DFT results

[Boltzmann equation in PET-MAD, on a structure that the potential relaxed and DFT didn't] tetragonal ordered In0.25Ga0.75N [P-4m2, tetragonal], temperature: 300: mean lattice thermal conductivity at 300 K by the Boltzmann equation in a learned potential = 89.78 W/(m K), lattice thermal conductivity in its best direction at 300 K by the Boltzmann equation in a learned potential = 103.05 W/(m K), lattice thermal conductivity in its worst direction at 300 K by the Boltzmann equation in a learned potential = 63.24 W/(m K), ratio of the best direction's lattice thermal conductivity to the worst's at 300 K by the Boltzmann equation in a learned potential = 1.63, mean lattice thermal conductivity with one isotope of each element at 300 K by the Boltzmann equation in a learned potential = 103.28 W/(m K), mean width of the phonons, as a share of their frequency, at 300 K by the Boltzmann equation in a learned potential = 0.20 %; vs measured: In0.25Ga0.75N (alloy, P63mc): thermal conductivity = 2.8 W/(m K) (film, 608 nm, 295 K, time-domain thermoreflectance)
[Boltzmann equation in PET-MAD, on a structure that the potential relaxed and DFT didn't] orthorhombic HgMg2S4Zn [P222_1, orthorhombic], temperature: 300: mean lattice thermal conductivity at 300 K by the Boltzmann equation in a learned potential = 2.40 W/(m K), lattice thermal conductivity in its best direction at 300 K by the Boltzmann equation in a learned potential = 3.01 W/(m K), lattice thermal conductivity in its worst direction at 300 K by the Boltzmann equation in a learned potential = 1.75 W/(m K), ratio of the best direction's lattice thermal conductivity to the worst's at 300 K by the Boltzmann equation in a learned potential = 1.72, mean lattice thermal conductivity with one isotope of each element at 300 K by the Boltzmann equation in a learned potential = 2.48 W/(m K), mean width of the phonons, as a share of their frequency, at 300 K by the Boltzmann equation in a learned potential = 2.00 %
[Boltzmann equation in PET-MAD, on a structure that the potential relaxed and DFT didn't] hexagonal HLiMgO4Ta2 [P-6c2, hexagonal], temperature: 300: mean lattice thermal conductivity at 300 K by the Boltzmann equation in a learned potential = 14.57 W/(m K), mean lattice thermal conductivity with one isotope of each element at 300 K by the Boltzmann equation in a learned potential = 14.74 W/(m K), mean width of the phonons, as a share of their frequency, at 300 K by the Boltzmann equation in a learned potential = 1.45 %, share of the lattice thermal conductivity that is tunnelling between modes at 300 K by the Boltzmann equation in a learned potential = 3.27 %, share of the heat-carrying phonons' scattering that is by four-phonon collisions at 300 K by the Boltzmann equation in a learned potential = 3.6 %, free path beyond which half of the heat is carried at 300 K by the Boltzmann equation in a learned potential = 60.6 nm
[Boltzmann equation in PET-OMat, on a structure that the potential relaxed and DFT didn't] tetragonal nickel aluminate [P4_122, tetragonal], temperature: 300: mean lattice thermal conductivity at 300 K by the Boltzmann equation in a learned potential = 28.42 W/(m K), lattice thermal conductivity in its best direction at 300 K by the Boltzmann equation in a learned potential = 30.50 W/(m K), lattice thermal conductivity in its worst direction at 300 K by the Boltzmann equation in a learned potential = 27.37 W/(m K), ratio of the best direction's lattice thermal conductivity to the worst's at 300 K by the Boltzmann equation in a learned potential = 1.11, mean lattice thermal conductivity with one isotope of each element at 300 K by the Boltzmann equation in a learned potential = 28.95 W/(m K), mean width of the phonons, as a share of their frequency, at 300 K by the Boltzmann equation in a learned potential = 0.70 %
[Boltzmann equation in PET-MAD, on a structure that the potential relaxed and DFT didn't] CuAlTeSe [Pmm2], temperature: 300: mean lattice thermal conductivity at 300 K by the Boltzmann equation in a learned potential = 9.37 W/(m K), lattice thermal conductivity in its best direction at 300 K by the Boltzmann equation in a learned potential = 10.59 W/(m K), lattice thermal conductivity in its worst direction at 300 K by the Boltzmann equation in a learned potential = 7.41 W/(m K), ratio of the best direction's lattice thermal conductivity to the worst's at 300 K by the Boltzmann equation in a learned potential = 1.43, mean lattice thermal conductivity with one isotope of each element at 300 K by the Boltzmann equation in a learned potential = 9.59 W/(m K), mean width of the phonons, as a share of their frequency, at 300 K by the Boltzmann equation in a learned potential = 1.30 %
[Boltzmann equation in PET-MAD, on a structure that the potential relaxed and DFT didn't] ZnInGaAl2As4Se [R3m], temperature: 300: mean lattice thermal conductivity at 300 K by the Boltzmann equation in a learned potential = 13.82 W/(m K), lattice thermal conductivity in its best direction at 300 K by the Boltzmann equation in a learned potential = 16.51 W/(m K), lattice thermal conductivity in its worst direction at 300 K by the Boltzmann equation in a learned potential = 8.46 W/(m K), ratio of the best direction's lattice thermal conductivity to the worst's at 300 K by the Boltzmann equation in a learned potential = 1.95, mean lattice thermal conductivity with one isotope of each element at 300 K by the Boltzmann equation in a learned potential = 14.02 W/(m K), mean width of the phonons, as a share of their frequency, at 300 K by the Boltzmann equation in a learned potential = 0.80 %
[Boltzmann equation in PET-MAD, on a structure that the potential relaxed and DFT didn't] hexagonal O8W3Zn2 [P6_3mc, hexagonal], temperature: 300: mean lattice thermal conductivity at 300 K by the Boltzmann equation in a learned potential = 12.14 W/(m K), lattice thermal conductivity in its best direction at 300 K by the Boltzmann equation in a learned potential = 14.74 W/(m K), lattice thermal conductivity in its worst direction at 300 K by the Boltzmann equation in a learned potential = 6.96 W/(m K), ratio of the best direction's lattice thermal conductivity to the worst's at 300 K by the Boltzmann equation in a learned potential = 2.12, mean lattice thermal conductivity with one isotope of each element at 300 K by the Boltzmann equation in a learned potential = 12.31 W/(m K), mean width of the phonons, as a share of their frequency, at 300 K by the Boltzmann equation in a learned potential = 1.07 %
[Boltzmann equation in PET-MAD, on a structure that the potential relaxed and DFT didn't] cubic HfOsTe [F-43m, cubic], temperature: 300: mean lattice thermal conductivity at 300 K by the Boltzmann equation in a learned potential = 11.54 W/(m K), lattice thermal conductivity in its best direction at 300 K by the Boltzmann equation in a learned potential = 11.54 W/(m K), lattice thermal conductivity in its worst direction at 300 K by the Boltzmann equation in a learned potential = 11.54 W/(m K), ratio of the best direction's lattice thermal conductivity to the worst's at 300 K by the Boltzmann equation in a learned potential = 1.00, mean lattice thermal conductivity with one isotope of each element at 300 K by the Boltzmann equation in a learned potential = 11.74 W/(m K), mean width of the phonons, as a share of their frequency, at 300 K by the Boltzmann equation in a learned potential = 0.71 %
[Boltzmann equation in PET-MAD, on a structure that the potential relaxed and DFT didn't] Cu2SiO3 [Cmc21], temperature: 300: mean lattice thermal conductivity at 300 K by the Boltzmann equation in a learned potential = 3.63 W/(m K), lattice thermal conductivity in its best direction at 300 K by the Boltzmann equation in a learned potential = 4.04 W/(m K), lattice thermal conductivity in its worst direction at 300 K by the Boltzmann equation in a learned potential = 3.04 W/(m K), ratio of the best direction's lattice thermal conductivity to the worst's at 300 K by the Boltzmann equation in a learned potential = 1.33, mean lattice thermal conductivity with one isotope of each element at 300 K by the Boltzmann equation in a learned potential = 3.65 W/(m K), mean width of the phonons, as a share of their frequency, at 300 K by the Boltzmann equation in a learned potential = 2.93 %
[Boltzmann equation in PET-MAD, on a structure that the potential relaxed and DFT didn't] Rh2WO6 [P42/mnm], temperature: 300: mean lattice thermal conductivity at 300 K by the Boltzmann equation in a learned potential = 21.63 W/(m K), lattice thermal conductivity in its best direction at 300 K by the Boltzmann equation in a learned potential = 23.43 W/(m K), lattice thermal conductivity in its worst direction at 300 K by the Boltzmann equation in a learned potential = 18.03 W/(m K), ratio of the best direction's lattice thermal conductivity to the worst's at 300 K by the Boltzmann equation in a learned potential = 1.30, mean lattice thermal conductivity with one isotope of each element at 300 K by the Boltzmann equation in a learned potential = 21.77 W/(m K), mean width of the phonons, as a share of their frequency, at 300 K by the Boltzmann equation in a learned potential = 0.90 %
[Boltzmann equation in PET-MAD, on a structure that the potential relaxed and DFT didn't] orthorhombic zinc monoarsenide, temperature: 300: mean lattice thermal conductivity at 300 K by the Boltzmann equation in a learned potential = 3.34 W/(m K), lattice thermal conductivity in its best direction at 300 K by the Boltzmann equation in a learned potential = 3.68 W/(m K), lattice thermal conductivity in its worst direction at 300 K by the Boltzmann equation in a learned potential = 2.82 W/(m K), ratio of the best direction's lattice thermal conductivity to the worst's at 300 K by the Boltzmann equation in a learned potential = 1.30, mean lattice thermal conductivity with one isotope of each element at 300 K by the Boltzmann equation in a learned potential = 3.36 W/(m K), mean width of the phonons, as a share of their frequency, at 300 K by the Boltzmann equation in a learned potential = 3.79 %; vs measured: thermal conductivity = 2 W/(m K) (295 K, total conductivity measured at 2-400 K)
[Boltzmann equation in PET-MAD, on a structure that the potential relaxed and DFT didn't] monoclinic AgN7P4 [C2/c, monoclinic], temperature: 300: mean lattice thermal conductivity at 300 K by the Boltzmann equation in a learned potential = 7.63 W/(m K), lattice thermal conductivity in its best direction at 300 K by the Boltzmann equation in a learned potential = 13.15 W/(m K), lattice thermal conductivity in its worst direction at 300 K by the Boltzmann equation in a learned potential = 4.10 W/(m K), ratio of the best direction's lattice thermal conductivity to the worst's at 300 K by the Boltzmann equation in a learned potential = 3.20, mean lattice thermal conductivity with one isotope of each element at 300 K by the Boltzmann equation in a learned potential = 7.66 W/(m K), mean width of the phonons, as a share of their frequency, at 300 K by the Boltzmann equation in a learned potential = 1.20 %